Computed values

Task: estimate the DFT (r2SCAN) result for Al<sub>2</sub>InSb<sub>3</sub> (P3m1, trigonal) (at 4.5 GPa).
Answer: hole mass (harmonic mean over directions) 0.185 m_e

Task: estimate the DFT (PBEsol) result for NbCoAl2 (P4/mmm) (+1.5% shear strain between [110] and [001]).
Answer: density of states within about 0.2 eV of the Fermi level 0.779 states/eV per atom, mean Fermi velocity 3.462 10⁵ m/s, spin polarisation near the Fermi level -18.61 %, largest spin moment on one atom 0.417 μB, energy relative to the unstrained cell 1.236 meV/atom and shear stress 1.872 GPa

Task: estimate the PET-OMAD-S (machine-learned potential) result for C<sub>2</sub>SiTi (P6<sub>3</sub>mc, hexagonal) (keeping the HfSiC<sub>2</sub> lattice).
Answer: bulk modulus 113 GPa

Task: estimate the DFT (PBE) result for DyFe8CuAl2 (I41/amd).
Answer: formation energy -0.1 eV per atom

Task: estimate the SevenNet-0 (machine-learned potential) result for O<sub>2</sub>Ti (Fm-3m, cubic) (keeping the ZrO<sub>2</sub> lattice).
Answer: elastic constant C11 357.5 GPa, elastic constant C12 -2.04 GPa and elastic constant C44 -0.59 GPa

Q: What does DFT (PBEsol) give for TiW<sub>4</sub> (R-3m, rhombohedral)?
A: The density of states within about 0.2 eV of the Fermi level is 0.434 states/eV per atom.

Task: estimate the MACE-MPA-0 (machine-learned potential) result for Mg<sub>2</sub>PbTe<sub>4</sub>Zn (R3m, rhombohedral).
Answer: volume 36 Å³ per atom

Q: What does optB88-vdW give for IrMoSi<sub>4</sub>Ti<sub>2</sub> (Pm, monoclinic) (remark: doubtful: it includes the strain energy of another functional's geometry)?
A: The formation energy is -0.4 eV per atom.

As measured, Ca2MgH4P2O10 (P-1) has a = 5.734, b = 6.78, c = 5.441 Å (single crystal, single-crystal diffractometry, on the paper's own axes). As measured, unstrained Ca2MgH4P2O10 (collinsite, P-1) has a density of 2.99 g/cm³ (single crystal, measured specific gravity, may contain some Fe).
Q: What does DFT (PBEsol) give for Ca2MgH4P2O10 (P-1) (-1% biaxial strain in the (001) plane)?
A: The lattice constant a is 5.387 Å, the lattice constant b is 5.647 Å, the lattice constant c is 6.808 Å, the density is 3.023 g/cm³, the mean distance to the nearest neighbour is 1.481 Å and the shortest distance from Ca to its first shell of neighbours is 2.347 Å.

Task: estimate the DFT (LDA) result for BaNbO<sub>6</sub>SnZr (P4mm, tetragonal).
Answer: formation energy -3.1 eV per atom

Task: estimate the PBE+D3(BJ) result for LiNbO<sub>6</sub>Sb<sub>2</sub> (P4mm, tetragonal).
Answer: lowest optical phonon at the zone centre (negative if imaginary) -117.6 cm⁻¹

Task: estimate the DFT (PBEsol) result for BrCdCsI<sub>2</sub> (Pmmm, orthorhombic).
Answer: longest distance from Cs to its first shell of neighbours 4.825 Å

Task: estimate the DFT (r2SCAN) result for AlNi (Amm2, orthorhombic) (initial symmetry Pm) (remark: doubtful: it includes the strain energy of another functional's geometry).
Answer: energy relative to the Amm2 structure 0.31 meV/atom

Task: estimate the DFT (PBEsol) result for YAuCu4 (F-43m) (+4.5% biaxial strain in the (001) plane, other dimensions held).
Answer: density of states within about 0.2 eV of the Fermi level 0.579 states/eV per atom

Experimentally, Fe2LuO4 (R-3m) has a net moment of 0.414 μB/atom (a saturated moment, from the magnetisation).
Q: What does DFT (PBE) give for Fe<sub>2</sub>LuO<sub>4</sub> (C2/m, monoclinic)?
A: The net magnetic moment is 0.0 μB per atom.

Q: What does DFT (r2SCAN) give for CdAl4O7 (C2/c) (-1.2% uniaxial strain along [100])?
A: The lattice constant a is 12.48 Å, the lattice constant b is 8.892 Å, the lattice constant c is 5.432 Å, the density is 3.789 g/cm³, the mean distance to the nearest neighbour is 1.789 Å and the shortest distance from Al to its first shell of neighbours is 1.730 Å.